Simulation summary

At the r2SCAN+rVV10 level, SrAs (P6̄2m, No. 189) shows a net spin moment of 0.00 μB/atom.
According to HSE06+D3, AlHTe (Pbca, No. 61) has a net spin moment of 0.00 μB/atom.
According to r2SCAN+U, FeOsO4 (I41md) has a calculated E_P at the smallest direct gap of 0.00 eV, a calculated absorption onset relative to the band gap of 0.48 eV, a birefringence value (Δn) at λ = 589 nm of 0.184 and an index of refraction at 589 nm of 2.44.
According to AMSET without the carriers' screening of phonons (r2SCAN's bands fitted to HSE06's, with spin-orbit coupling), RhIrS3 (R-3) (temperature: 600, bands: hse06, carriers: holes, doping: 19) has a hole POP scattering rate at 600 K (undoped crystal) of 11.7 per ps and an AMSET thermopower at 600 K for 10¹⁹ cm⁻³ hole doping of 566 uV/K.
According to r2SCAN+rVV10, LiMg₂AlO₄ (Cmmm, No. 65) has a maximum acousto-optic figure of merit M_2 for longitudinal waves of 0.36 10⁻¹⁵ s³/kg, a maximum Brillouin figure of merit n⁷p²/(ρv) of 0.7 10⁻⁹ m² s/kg, a pressure derivative of the average refractive index (dn/dP) of -0.92 10⁻³ per GPa and a maximum stress-optic coefficient of 2.73 per TPa.
According to r2SCAN+rVV10, BaSr₃Zn₄Sn₁₉ (R3, No. 146) has a net spin moment of 0.00 μB/atom.
According to r²SCAN, Y₃Mg₄In₇Sn₄N₁₈ (P3, No. 143) has a shear elastic modulus of 62 GPa and an elastic modulus of 160 GPa.
According to PBEsol, with HSE06's band energies, LiAlSi₂C₃ (Cmc2₁, No. 36) (carriers: holes) has a μ_p along the axis of maximum hole mobility, from full matrix elements of 590 cm2/V·s, a weighted hole mobility μ(m*_DOS/m_e)^(3/2) of 270 cm2/V·s, a momentum scattering time of holes of 84 fs, an abs(S) at n_h = 10¹⁸ cm⁻³ (same model) of 430 uV/K, an acoustic-phonon contribution to the hole resistivity, to the nearest 5% of 30 % and a valence-band DOS mass m*_DOS based on HSE06 band energies of 1.00 mₑ.
At the HSE06 level, indium(II) sulfide (Immm, No. 71) shows a calculated smallest direct band-gap energy E_g,dir of 2.25 eV and a calculated fundamental gap including spin–orbit effects of 2.14 eV. When InS (Pnnm) is measured, the band gap is 1.9 eV (single crystal, 300 K, optical measurements). When InS (β, orthorhombic) is measured, the smallest direct gap is 2.58 eV.
According to r²SCAN, Ni2InGa (Pmm2) has a heat of formation of -0.26 eV/atom.
At the r²SCAN level, SrCuBS₄ (I4̄, No. 82) shows a bulk modulus of 53 GPa.
At the r²SCAN level, Hg₃BeS₄(110) surface (I4̄2m, No. 121) shows an E_surf of 0.33 J/m^2.